Computed values

Task: estimate the PBEsol result for Ti₂SnBaO₆ in #123.
Answer: theoretical smallest direct gap 1.514 eV

Task: estimate the PBEsol result for Zn₅Cd₃S₈ in #156 (uniaxial strain ∥ [11̄00]: +1%).
Answer: atomic volume 21.3 Å³ per atom

Q: What does LDA give for HfSnSe4 in P2/m?
A: The theoretical band gap E_g is 0.00 eV.

Task: estimate the PBE result for G-phase Co₁₆Hf₆Si₇.
Answer: theoretical lowest unoccupied minus highest occupied band energy on the Brillouin-zone sampling grid (can exceed the band gap, 0 if smaller than 0.1 eV) 0.00 eV

Q: What does PBE+D3(BJ) give for Bi₂SSeTe in #160 (remark: doubtful: the gap is so narrow that the bands may be inverted)?
A: The hole conductivity effective mass (directional harmonic mean) is 0.176 m_e.

Task: estimate the r2SCAN result for Ga₃Te₂S in #156 (P3m1 ordering, 33% unlike pairs).
Answer: atomic volume 22.7 Å³ per atom

Q: What does HSE06@PBE give for AlBN₂ in #160 (ε_biax = +1% in the (0001) plane)?
A: The theoretical smallest direct gap is 5.455 eV.

Task: estimate the PBE result for Ge-IV.
Answer: atomic volume 22.0 Å³ per atom
Measurements on Ge (Fd-3m) find a volume of 22.64 Å³/atom (298 K, diffraction).

Q: What does HSE06 give for AlIn₃Sc₂N₆ in #6 (uniaxial strain ∥ [100]: +1%)?
A: The theoretical band gap E_g is 2.80 eV.

Task: estimate the r2SCAN result for wurtzite ZnS in P63mc.
Answer: G_Hill 36.02 GPa, polycrystalline Young's modulus (Hill) 93.92 GPa, elastic constant C11 130.3 GPa, elastic constant C12 60.00 GPa and elastic constant C13 45.33 GPa
Experiment gives ZnS (P63mc) a shear modulus of 33.3 GPa (single crystal), a Young's modulus of 87.3 GPa (single crystal), a C11 of 122 GPa (single crystal, ultrasonic), a C12 of 66.3 GPa and a C13 of 50.9 GPa.

Q: What does LDA give for Mg3P2 in P-3m1?
A: The hole conductivity effective mass (directional harmonic mean) is 0.290 m_e.

Task: estimate the PBE result for Ta2Nb3N5 in P-6m2.
Answer: formation enthalpy -1.36 eV per atom